Simulation summary

| Crystal | Symmetry | System | measured | Theory | Result |
|---|---|---|---|---|---|
| CdSb-type ZnAs | - | - | a = 5.679, b = 7.277, c = 7.559 Å (powder, X-ray diffraction, on the paper's own axes) | r2SCAN | cell parameter along the b axis 7.234 Å |
| orthorhombic YF3 | Pnma | - | formation enthalpy = -1718 kJ/mol (orthorhombic) | revTPSS | formation energy from the elements -4.11 eV/atom |
| Na$_{2}$Be$_{4}$(B$_{2}$O$_{5}$)(BO$_{3}$)$_{2}$ | P1 | - | - | revPBE+D3 | cell parameter a 8.896 Å; cell parameter along the b axis 12.674 Å; c 15.327 Å; angle between the b and c axes 89.95 degrees; β 90.00 degrees; angle between the a and b axes 69.32 degrees |
| cotunnite-type BaBr$_{2}$ | - | geometry optimized at the r²SCAN+rVV10 level | - | DD-r²SCANH with spin-orbit coupling | calculated electronic band gap 6.42 eV |